When zinc-blende GaP (F-43m, no. 216) (+1.6% isotropic strain within the (001) plane) is calculated with GGA-PBE, the static permittivity is 13. Experimentally, unstrained GaP (zincblende, F-43m) has a static permittivity of 11.1 (300 K).
When tetragonal ZrO2 (at 6 GPa) is calculated with r²SCAN, the static permittivity is 39. In the lab, ZrO2 (tetragonal, P42/nmc) at ambient pressure shows a static permittivity of 26 (ceramic, 298 K, at 100 kHz).
We ran r²SCAN on rhombohedral AgHF2 (R-3m, no. 166) (at the lattice parameters of NaHF2) and found that its static permittivity is 5.
We ran GGA-PBEsol on InAlN2 (P3m1) (+0.5% uniaxial strain along [0001]) (remark: doubtful) and found that its static permittivity is 11.
We ran GGA-PBE on trigonal Al3P2As (P3m1, no. 156) (uniaxial strain ∥ [0001]: -2.4%) and found that its static permittivity is 11.
When GeSi5C5Sn (R3) (-2% biaxial strain in the (0001) plane) is calculated with GGA-PBE, the static permittivity is 13.
We ran GGA-PBE on orthorhombic ordered Sn0.5Si0.5O2 (C2221, no. 20) (uniaxially strained by +2.4% along [100], zero transverse strain) and found that its static permittivity is 5.
We ran GGA-PBEsol on Hf3ZrO8 (Amm2) (remark: doubtful) and found that its static permittivity is 58.
We ran GGA-PBEsol on orthorhombic Ti2HfGeO8 (Pmm2, no. 25) and found that its static permittivity is 39.
We ran r²SCAN on tetragonal Sc2LaS4Br (P4/mmm, no. 123) (remark: doubtful) and found that its static permittivity is 14.
When 2H-AgGaO2 (P63/mmc) is calculated with LDA, the static permittivity is 11.
When PbTiO3 (R3m) is calculated with GGA-PBEsol, the static permittivity is 219. In experiments on PbTiO3 (P4mm), the static permittivity is 190 (ceramic, bulk).
We ran GGA-PBEsol on rhombohedral Be2KBO3F2 (R32, no. 155) (input symmetry: R32, No. 155) and found that its static permittivity is 6.
We ran GGA-PBE on cubic BaZrO3 (Pm-3m) and found that its static permittivity is 67. When BaZrO3 (Pm-3m) is measured, the static permittivity is 40 (cubic perovskite, ceramic, 10 K, dielectric spectroscopy).
We ran GGA-PBE on orthorhombic Zn2Pb2TeSe3 (Fmm2, no. 42) (remark: doubtful) and found that its static permittivity is 14.
When tetragonal SnTiSr2O6 (I4/m, no. 87) is calculated with GGA-PBE, the static permittivity is 35.
When triclinic ordered Si2.25Ge0.75N4 (P1, no. 1) (-0.5% isotropic strain within the (100) plane) is calculated with GGA-PBE, the static permittivity is 9.
When orthorhombic AuKO2 (Cmcm, no. 63) is calculated with GGA-PBEsol, the static permittivity is 6.
We ran GGA-PBEsol on orthorhombic AlGaPAs (Pmm2, no. 25) (uniaxial strain ∥ [010]: -2.4%) (remark: doubtful) and found that its static permittivity is 12.
When trigonal ordered MoSe1.5Te0.5 (P3m1, no. 156) (+2.4% isotropic strain within the (0001) plane) is calculated with PBE+D3(BJ) (remark: doubtful), the static permittivity is 17.
We ran GGA-PBEsol on orthorhombic ordered AlP0.75As0.25 (Amm2, no. 38) (uniaxially strained by +2.4% along [010], zero transverse strain) (remark: doubtful) and found that its static permittivity is 11.
When trigonal ordered AlP0.5As0.5 (P3m1, no. 156) is calculated with r²SCAN, the static permittivity is 10.
When HfSi3O8 (C222) is calculated with GGA-PBEsol, the static permittivity is 14.
We ran PBE+D3(BJ) on rock-salt LiBr (Fm-3m) and found that its static permittivity is 12. Experimentally, it has a static permittivity of 13.33.